Simulation summary

cubic spinel germanium nitride
functional: PBEsol+D3(BJ)
theoretical bandgap energy: 2.17 eV

V5RuGe2 (P-4m2)
functional: HSEsol
volume per atom: 12.7 A^3/atom

SrPdO3 (C2/m), +1% biaxial strain in the (010) plane
functional: DFT (LDA)
theoretical lowest direct band-gap energy E_dir: 1.500 eV

BaAgZn2Ga (Imm2), at 2 GPa
functional: HSEsol+SOC
theoretical bandgap energy: 0.00 eV

Sc2InGaN4 (R-3m, #166)
functional: DFT (r2SCAN)
E_f: -1.10 eV/atom

pyrite palladium diselenide, (001)-plane biaxial strain: +2.25%
functional: DFT (r2SCAN)
energy relative to the unstrained structure: 4.402 meV atom⁻¹
average in-plane stress (tensile positive): 1.609 GPa

K4Ga3BC4 (Imm2, #44)
functional: DFT (r2SCAN)
highest Γ-point phonon frequency of the simulation cell: 865.8 cm^-1

InGa3As2Sb2 (R3m, #160)
functional: hybrid DFT (HSE06)
E_f: -0.31 eV/atom

BaAl3 (Pmmm, #47)
functional: DFT (PBEsol)
density: 3.925 g/cm³
mean NN distance: 2.840 angstrom
cell parameter a: 3.120 angstrom
unit-cell parameter b: 3.964 angstrom
c-axis length: 7.467 angstrom
avg. 1NN shell distance (Al site): 3.154 angstrom

Hf2WSe2Te4 (P3m1, #156)
functional: DFT (PBEsol)
average DOS within approximately ±0.2 eV of the Fermi level: 0.266 states/eV per atom

BSi2P (I-42d), at 4 GPa
functional: DFT (PBEsol)
volume per atom: 14.6 A^3/atom

Pd3Co2CuIn6 (R-3)
functional: DFT (r2SCAN)
lowest Γ-point phonon frequency excluding acoustic modes (imaginary reported as negative): 46.08 cm^-1

NbW2 (Fd-3m, #227)
functional: DFT (r2SCAN)
electron mean free path at room temperature: 1.954 nm

PtAu3 (C2/m, #12)
functional: SG4
volume per atom: 16.4 A^3/atom

Lu3AgO6 (P-1, #2)
functional: DFT (r2SCAN)
conduction-band effective mass: 1.29 m_0

L10 manganese aluminum
functional: rSCAN
theoretical bandgap energy: 0.00 eV

M'-type yttrium tantalate, [010], [100] shear strain component = +3%
functional: hybrid DFT (HSE06)
mean NN distance: 1.970 angstrom
shortest bond length from Ta to its first coordination sphere: 1.863 angstrom
maximum first-shell bond length around tantalum: 2.222 angstrom

LaRu2AsP (I4mm, #107)
functional: DFT (PBEsol)
bulk modulus B: 115 GPa

CdSiBi2 (I-42d, #122)
functional: optPBE-vdW
remark: without LO-TO splitting
top zone-centre optical mode: 278 cm^-1

SrCdAl4 (Cmmm, #65)
functional: HISS
volume per atom: 22.4 A^3/atom

HfCoNiSi3 (R3m, #160), (0001)-plane biaxial strain: -0.5%
functional: DFT (r2SCAN)
remark: without LO-TO splitting
top zone-centre optical mode: 353 cm^-1

ZrSnPt3Se10 (P3m1, #156), under 6 GPa pressure
functional: r2SCAN+rVV10+SOC
average DOS within approximately ±0.4 eV of the Fermi level: 0.155 states/eV per atom

wurtzite beryllium telluride, under 1 GPa pressure
functional: PET-OMat-S (machine-learned potential)
lowest Γ-point phonon frequency excluding acoustic modes (imaginary reported as negative): 63.84 cm^-1
average lattice thermal conductivity at room temperature: 65.26 W/mK
κ_L (⊥ c, 300 K): 66.65 W/mK
lattice thermal conductivity in the c direction at room temperature: 62.48 W/mK
mean phonon thermal conductivity κ_ph at room temperature, excluding phonon-isotope scattering: 122.6 W/mK

RbAlSiO4 (I-4, #82), fixed KAlSiO4 cell
functional: DFT (r2SCAN)
theoretical lowest direct band-gap energy E_dir: 5.457 eV

D022 NbGa3, -0.8% [001] uniaxial strain
functional: PET-OMat-S (machine-learned potential)
lowest Γ-point phonon frequency excluding acoustic modes (imaginary reported as negative): 97.64 cm^-1

SrSiNb2O8 (C2/m)
functional: mBEEF
E_f: -3.01 eV/atom

In3GaN4 (R3m, #160)
functional: DFT (PBEsol)
lowest Γ-point phonon frequency excluding acoustic modes (imaginary reported as negative): 61.17 cm^-1
average lattice thermal conductivity at room temperature: 51.84 W/mK
κ_L (⊥ c, 300 K): 57.28 W/mK
mean phonon thermal conductivity κ_ph at room temperature, excluding phonon-isotope scattering: 52.80 W/mK

NaOsF6 (R-3m, #166)
functional: HSE12
remark: doubtful: the cell is unstable against strain in DFT
C11: -7.66 GPa
C12: 53.54 GPa
C13: 14.03 GPa
C33: 24.24 GPa
C44: 4.83 GPa

selenium trioxide (SeO3) (P6_322, #182)
functional: DFT (PBEsol)
volume per atom: 9.3 A^3/atom
measured: SeO3 (P-421c): volume 15.32 Å³/atom (diffraction)

ZrMo4VN6 (R3, #146), fixed ZrNb4VN6 cell
functional: hybrid DFT (HSE06)
average DOS within approximately ±0.4 eV of the Fermi level: 0.479 states/eV per atom

silver gallium telluride (AgGaTe2) (C2, #5)
functional: DFT (r2SCAN)
volume per atom: 30.7 A^3/atom
measured: AgGaTe2 (I-42d): volume 29.51 Å³/atom (diffraction)

YLaPdCu (F-43m)
functional: DFT (PBEsol)
C44: 20.94 GPa
polarization-averaged intraband plasma energy: 4.691 eV
(ρλ)_avg over directions: 11.32 10⁻¹⁶ Ω m²
Poisson's ratio (Voigt–Reuss–Hill average): 0.369
isotropic aggregate V_P: 3.789 km/s
transverse acoustic velocity v_T in polycrystalline form: 1.724 km/s